Computed values

OFR2 run on Hf₄Pt₄AlInSb₂ (space group #82) finished: calculated band gap = 1.00 eV
r2SCAN meta-GGA run on Y₂Ni₄AlGe₃ (yttrium nickel aluminum germanide) (space group #115) finished: calculated band gap = 0.00 eV
HSE06 hybrid DFT run on MoSiGe (space group #153) finished: calculated band gap = 0.52 eV
PET-OMat-S (machine-learned potential) run on Ba₃Fe₂PbO₉ (barium iron lead oxide) (space group #164) finished: G_Hill = 66.41 GPa, Hill Young's modulus EH = 164.6 GPa, elastic constant C11 = 196.2 GPa, elastic constant C12 = 61.98 GPa, elastic constant C13 = 58.38 GPa, elastic constant C33 = 198.0 GPa
r2SCAN meta-GGA run on MgAgCl₃ (magnesium silver chloride) (space group #11) finished: effective mass of electrons = 0.41 m_0
DFT (PBEsol) run on Sr₂Bi₂O₇ (strontium bismuth oxide) (space group #12) finished: E_f = -1.63 eV per atom
DFT (PBEsol) run on SrGa₂PtO₆ (strontium gallium platinum oxide) (space group #148) finished: E_f = -1.84 eV per atom
HSE06 hybrid DFT run on BaAs2O6 (space group C2/c), +1.5% uniaxial strain along [001] finished: calculated minimum direct band gap = 4.929 eV, total energy per atom referenced to zero strain = 1.265 meV per atom, uniaxial stress σ (positive in tension) = 2.029 GPa
r2SCAN+rVV10 run on HfMoSe₃Te (space group #156) finished: E_f = -0.88 eV per atom
HSE06@PBE run on proustite Ag₃AsS₃ finished: calculated minimum direct band gap = 2.436 eV; vs measured: smallest direct gap = 2.17 eV (optical absorption)
HSE06 hybrid DFT run on SrSiTaVO₈ (space group #143) finished: calculated minimum direct band gap = 4.652 eV
DFT (PBEsol) run on ScIn2Al2N5 (space group R3m), R3m order with 40% unlike pairs finished: energy relative to the R3m ordering with 20% unlike pairs = -8.579 meV per atom